1. InGa3N4 (Amm2), -1.5% biaxial strain in the (010) plane: PET-OMat-S+D3(BJ) (machine-learned potential) mean atomic volume 12.3 Å³/atom
2. NiK$_2$C$_2$O$_6$ (Fdd2, No. 43): PBE+U unit-cell parameter a 11.72 Å, b-axis lattice constant 17.26 Å, lattice parameter c 6.787 Å
3. lithium monoboride (LiB) (P6$_3$/mmc, No. 194): DFT (PBEsol) mean atomic volume 10.8 Å³/atom
4. AlEuO2Br (C2/m, no. 12): PBE+U E$_f$ -3.07 eV atom⁻¹
5. cinnabar (mercury sulfide) (P3$_2$21, No. 154), -0.75% biaxial strain in the (10-10) plane: PET-MAD-S 1.6+D3(BJ) (machine-learned potential) mean atomic volume 23.8 Å³/atom; vs experiment: unstrained HgS (P3221): volume 23.55 Å³/atom (diffraction)
6. Ba2ZrSnO6 (P4/mmm): mBJ reciprocal of the direction-averaged inverse hole effective mass 1.775 mₑ
7. arsenic(III) sulfide (As$_2$S$_3$), two-dimensional (2D) nanosheet: r2SCAN+D3(BJ) VBM depth below vacuum 5.84 eV
8. Cu$_2$AuI$_3$ (P3m1, No. 156), -2.4% uniaxial strain along [11-20]: PBE+D4 mean atomic volume 28.9 Å³/atom
9. tetragonal chalcocite (copper(I) sulfide): r2SCAN meta-GGA mean atomic volume 14.6 Å³/atom; vs experiment: volume 15.02 Å³/atom (diffraction)
10. CoBrCl, two-dimensional (2D) nanosheet, +0.5% biaxial strain in its plane: PW91 VBM depth below vacuum 6.17 eV
11. FeCoB2 (Pmc21): DFT (PBEsol) unit-cell parameter a 3.006 Å, b-axis lattice constant 3.909 Å, lattice parameter c 5.190 Å, crystallographic density D$_x$ 7.428 g/cm^3, avg. NN distance r$_{NN}$ 1.951 Å, minimum distance from Fe to its nearest neighbors 2.084 Å
12. TaBiPb$_2$O$_6$ (P4/mmm, No. 123): DFT (PBE) mean atomic volume 15.9 Å³/atom
13. wolframite-type scandium tantalate (P2/c, No. 13), -1.5% uniaxial strain along [001]: DFT (PBE) strain energy 1.841 meV/atom, uniaxial stress σ (positive in tension) -3.171 GPa
14. B2 MgAg: DFT (PBE) E$_f$ -0.25 eV atom⁻¹; vs experiment: formation enthalpy -9.2 kcal/mol (298 K)
15. Zr$_3$GeO$_8$ (I$\bar{4}$2m, No. 121), +2.4% biaxial strain in the (001) plane, other dimensions held: PET-OMat-S+D3(BJ) (machine-learned potential) strain energy 20.57 meV/atom, mean in-plane stress (negative in compression) 11.85 GPa
16. 2H-gallium antimonide: DFT-LDA mean atomic volume 27.6 Å³/atom